First-principles data

Crystal	Space group	Case	Method	Remark	Result	experiment
MgVPI	P4/mmm	-	r²SCAN	doubtful	average DOS within approximately ±0.4 eV of the Fermi level 0.408 states/eV per atom	-
Bi2Te2Se	-	two-dimensional (2D) nanosheet	PBE0@PBE	-	CBM depth below vacuum 4.08 eV	-
Ca3AsF3	Pm-3m, No. 221	-	GGA-PBEsol	-	enthalpy of formation -2.57 eV per atom	-
ZrPtS2Se2	-	sheet	GGA-PBE	-	hole effective mass mh* harmonically averaged over directions 0.757 m₀	-
AlZrCN	P4/mmm	-	GGA-PBEsol	-	average volume per atom 11.0 Å³/atom	-
Gd4Co2In5	P2/m, No. 10	-	PBE+U	-	magnetic moment 2.52 Bohr magnetons per atom	-
CaCN2	R-3m, No. 166	[11-20] axis strained uniaxially by -2.4%	PET-OMat-S (machine-learned potential)	-	energy difference ΔE with respect to the unstrained lattice 2.114 meV atom⁻¹; stress along the uniaxial loading direction (positive for tension) -1.898 GPa	-
MgAl2H8	-	two-dimensional (2D) nanosheet	r²SCAN	-	valence band maximum below the vacuum level 8.18 eV	-
sphalerite (ZnS)	-	(111)-plane biaxial strain: -2%	GGA-PBE	-	average volume per atom 19.6 Å³/atom	unstrained ZnS (F-43m): volume 19.84 Å³/atom (diffraction)
Ca3GeS	Pm-3m, No. 221	-	r2SCAN+SOC	doubtful: it includes the strain energy of another functional's geometry	relative energy E_rel (reference: Imma structure) 178.4 meV atom⁻¹	-
K2PbBr6	P4/mnc, No. 128	-	LAK	-	enthalpy of formation -1.37 eV per atom	-
KNbCl6	P21, No. 4	-	PBE+D3(BJ)	-	shortest interatomic distance involving Nb 2.361 Å	-